We ran GW (G0W0@HSE06) on Si substituting for Sn in LiNbO3-type ZnSnO3 [R3c] (1 in 8) and found that its calculated largest E$_g$ near the Fermi energy is 3.676 eV and its calculated ε(lowest unoccupied) − ε(highest occupied) is 3.676 eV. In experiments on undoped ZnSnO3 (R3c), the band gap is 3.4 eV.
We ran HSE06 on substitutional Ni on the Ag site in AgCu$_2$PS$_4$ [Pmn2$_1$] (site fraction 1/4) and found that its calculated largest E$_g$ near the Fermi energy is 2.046 eV, its calculated ε(lowest unoccupied) − ε(highest occupied) is 2.046 eV, its M$_{tot}$ per cell is 1 μB and its maximum site-projected spin moment is 0.924 μB.
When substitutional Ag on the Cd site in CdSe$_3$Zn$_2$ [I$\bar{4}$m2] (site fraction 1/5) is calculated with DD-r2SCANH, the calculated largest E$_g$ near the Fermi energy is 1.808 eV and the calculated ε(lowest unoccupied) − ε(highest occupied) is 0.000 eV.
When a neutral Pb vacancy defect in Cd$_3$PbSeTe$_3$ [Pmm2] (simulation box of 32 atoms) is calculated with DD-r2SCANH, the calculated largest E$_g$ near the Fermi energy is 1.732 eV and the calculated ε(lowest unoccupied) − ε(highest occupied) is 1.732 eV.
We ran HSE06 on substitutional Au on the Pd site in palladium tetrafluoride [I4$_1$md] (site fraction 1/8) and found that its calculated largest E$_g$ near the Fermi energy is 2.230 eV, its calculated ε(lowest unoccupied) − ε(highest occupied) is 2.230 eV, its M$_{tot}$ per cell is 1 μB and its maximum site-projected spin moment is 0.434 μB.
We ran HISS on Hf substituting for V in scheelite-type YVO4 [I41/a] (1 in 4) and found that its calculated largest E$_g$ near the Fermi energy is 3.767 eV, its calculated ε(lowest unoccupied) − ε(highest occupied) is 0.313 eV, its M$_{tot}$ per cell is 1 μB and its maximum site-projected spin moment is 0.394 μB. Measurements on undoped YVO4 (I41/amd) find a band gap of 3.8 eV.
When BaK$_4$O$_{12}$U$_3$ [Im$\bar{3}$m] is calculated with HISS, the calculated largest E$_g$ near the Fermi energy is 4.952 eV and the calculated ε(lowest unoccupied) − ε(highest occupied) is 4.952 eV.
When a neutral O vacancy defect (site 1 of 4) in Cd$_3$LiO$_4$Rb [Cm] (simulation box of 27 atoms) is calculated with HSE06, the calculated largest E$_g$ near the Fermi energy is 2.026 eV and the calculated ε(lowest unoccupied) − ε(highest occupied) is 2.026 eV.
When substitutional Ag on the Hg site in HgSe$_4$SnTl$_2$ [I$\bar{4}$2m] (site fraction 1/4) is calculated with HSE06, the calculated largest E$_g$ near the Fermi energy is 1.149 eV and the calculated ε(lowest unoccupied) − ε(highest occupied) is 0.000 eV. In the lab, undoped HgSe4SnTl2 (I-42m) shows a band gap of 1.26 eV.
When substitutional P on the S site (site 1 of 2) in Pb$_5$S$_3$Se$_2$ [Fmmm] (site fraction 1/9) is calculated with HSE06, the calculated largest E$_g$ near the Fermi energy is 0.581 eV and the calculated ε(lowest unoccupied) − ε(highest occupied) is 0.000 eV.
When a neutral Au vacancy in AgAuS2 [P21/c] (32-atom cell) is calculated with HSE06, the calculated largest E$_g$ near the Fermi energy is 0.288 eV and the calculated ε(lowest unoccupied) − ε(highest occupied) is 0.000 eV.
When a freestanding sheet of silicon ditelluride is calculated with HSE06, the calculated largest E$_g$ near the Fermi energy is 2.210 eV and the calculated ε(lowest unoccupied) − ε(highest occupied) is 2.210 eV.
When indium arsenide [P4$_2$/mnm] is calculated with r2SCAN, the calculated largest E$_g$ near the Fermi energy is 0.209 eV and the calculated ε(lowest unoccupied) − ε(highest occupied) is 0.209 eV. When InAs (F-43m) is measured, the band gap is 0.35 eV (298 K).
We ran HSE06 on Ga5As4Sb [I-4] and found that its calculated largest E$_g$ near the Fermi energy is 1.173 eV and its calculated ε(lowest unoccupied) − ε(highest occupied) is 1.173 eV.
We ran r2SCAN+D3(BJ) on a neutral Zn vacancy in Rb2Zn2OS2 [C2/m] (28-atom cell) and found that its calculated largest E$_g$ near the Fermi energy is 2.681 eV and its calculated ε(lowest unoccupied) − ε(highest occupied) is 0.043 eV.
When BaRhSbO6 [P312] is calculated with HSE06, the calculated largest E$_g$ near the Fermi energy is 1.561 eV, the calculated ε(lowest unoccupied) − ε(highest occupied) is 1.518 eV and the maximum site-projected spin moment is 1.158 μB.